Na3ClI2 [P-3m1], biaxial ε_∥ = -1.5%, (0001) plane by DFT-LDA -> cell volume per atom 26.7 Å^3/atom
potassium lanthanum hafnium oxide KLaHf2O6 [Pmm2] by GGA-PBE -> cell volume per atom 14.1 Å^3/atom
ScPO4 [I-4] by revPBE+D3(BJ)-ATM -> cell volume per atom 18.9 Å^3/atom; vs experiment: ScPO4 (I41/amd): volume 10.43 Å³/atom (diffraction)
Co2InSb [P21], +0.75% uniaxial strain along [001] by GGA-PBEsol -> cell volume per atom 15.2 Å^3/atom